formula	space group	case	functional	remark	result	measured
Mn3Co4Ga	I41/amd	-	r2SCAN	doubtful	density of states N(E) averaged over approximately EF ± 0.4 eV 0.766 states/eV per atom	-
SrHOF	P63mc	+1.5% shear, axes [1-100] and [11-20]	HSE06	-	calculated band gap 6.46 eV	-
MnAl2GeO6	R3	-	MACE-MPA-0 (machine-learned potential)	-	bulk elastic modulus 201 GPa	-
Sr2SnTe3	P-3m1	-	MACE-MPA-0 (machine-learned potential)	-	minimum optical phonon frequency ω_min at the Γ point (imaginary modes negative) 33.13 cm^-1	-
CoPd7	Fm-3m	on the lattice of CoFe7	r2SCAN	-	mean nearest-neighbour (NN) spacing 2.565 Å; average Pd-site bond length (12 nearest neighbors) 2.565 Å	-
La4SnTeSe2	I4/mmm	-	HSE06	-	density of states N(E) averaged over approximately EF ± 0.2 eV 0.326 states/eV per atom	-
Pt2Au3	R-3m	pressurized to 2 GPa	PBEsol	-	atomic volume 16.0 Å^3/atom	-
Nb5Se4	I4/m	-	PBEsol	-	calculated band gap 0.00 eV	band gap 0 eV (a metal, no gap)
Sc4SeTe2	R-3m	-0.5% biaxial strain in the (11-20) plane	PBEsol	-	density of states N(E) averaged over approximately EF ± 0.2 eV 1.038 states/eV per atom; E(ε) − E(0) 0.545 meV/atom; mean in-plane normal stress in the tension-positive convention -0.691 GPa	-
L10 AuCu	P4/mmm	+1.6% [110] uniaxial strain, lateral dimensions fixed	PET-MAD-S 1.6 (machine-learned potential)	-	E(ε) − E(0) 2.048 meV/atom; uniaxial stress (tension positive) 2.767 GPa	-
Na3NbO8	I-42m	-	PBEsol	-	atomic volume 12.4 Å^3/atom	-
Mo4CrMn3	P4/mmm	+3% biaxial strain in the (001) plane	PBEsol	-	magnetic moment per atom 0.28 μB/atom	-
Sc2Ni9Ga	P4/mmm	-	r2SCAN	doubtful	atomic volume 11.9 Å^3/atom	-
GaBr2	Cm	-	DD-PBE0	-	calculated band gap 4.40 eV	-
Fr2PdF6	Fm-3m	-	PBEsol	-	ΔHf -2.13 eV/atom	-
Lu2Bi4O9	C2	on the lattice of La2Bi4O9	vdW-DF-C09	-	calculated band gap 1.55 eV	-
Ag4Cd4Bi	I4/mmm	-	HSE06	-	calculated band gap 0.00 eV	-
SrAg2GeO4	I222	-	vdW-DF-cx	doubtful: it includes the strain energy of another functional's geometry	ΔHf -1.50 eV/atom	-
VZnGa	P63/mmc	-	HSE06	-	magnetic moment per atom 0.80 μB/atom	-
YPd2Al3	P6/mmm	-	PET-OMAD-S (machine-learned potential)	-	atomic volume 17.2 Å^3/atom	-
Zn4PbGeO8	C2/m	-	r2SCAN	-	strong-absorption onset (α = 10 μm⁻¹) 3.103 eV; reflectance at 589 nm 15.67 %; n at 589 nm 2.299; optical extinction coefficient at a wavelength of 589 nm 0.142; n at 193 nm 2.077; optical extinction coefficient at a wavelength of 193 nm 0.619	-
Te2Se	R3m	pressurized to 1.5 GPa	M06-SX	-	calculated band gap 0.89 eV	-
SrAg2GeS3Se	P21	-	r2SCAN	-	electron effective mass m* 0.25 mₑ	-
La2Fe2SiGe3	P-1	-	r2SCAN	-	density of states N(E) averaged over approximately EF ± 0.4 eV 0.548 states/eV per atom; E − E(Pm ordering) 68.02 meV/atom	-